DFT results

Crystal, Space group, Case, Theory, Remark, Result, observed
V2CGe, P63/mmc, -, DFT-PBEsol, -, heat of formation -0.59 eV per atom, -
InN, F-43m, -3% biaxial strain in the (110) plane, DFT-PBEsol, without LO-TO splitting, highest phonon wavenumber at q = 0 (without LO–TO splitting) 481 cm-1, "InN (F-43m): highest zone-centre phonon 457 cm⁻¹ (film, Raman scattering)"
Nb5Ru, P4/mmm, -, DFT-PBEsol, -, heat of formation -0.13 eV per atom, -
V2Sn, I4/mmm, pressure: 6 GPa, DFT-PBEsol, -, lowest zone-center optical phonon frequency (negative if imaginary) 193.2 cm-1, -